First-principles data

Q: What does HISS give for TaRuCoGa (space group F-43m)?
A: The computed band-gap energy is 0.00 eV.

Q: What does HSE06 give for platinum on the gallium site in 3C-GaP (1 out of 27) (remark: doubtful: the k-mesh, or the interpolation on it, may be too coarse)?
A: The computed maximum gap around the Fermi energy is 0.811 eV, the net spin magnetisation per cell is 3 μB and the maximum site-projected spin moment is 0.810 μB.
When undoped GaP (F-43m) is measured, the band gap is 2.24 eV (300 K).

Task: estimate the GGA-PBEsol result for the U-Rh-In compound U₂Rh₂In (space group P4/mbm).
Answer: length of lattice vector a 7.542 Å and unit-cell parameter c 3.478 Å
In the lab, it shows a = 7.553 Å (X-ray diffraction).

Q: What does PET-MAD-S 1.6 (machine-learned potential) give for indium on the zinc site in Ba-La-Au-Zn compound BaLaAu₂Zn₂ (space group P3̄m1) (1 out of 8)?
A: The substitutional energy is -0.29 eV.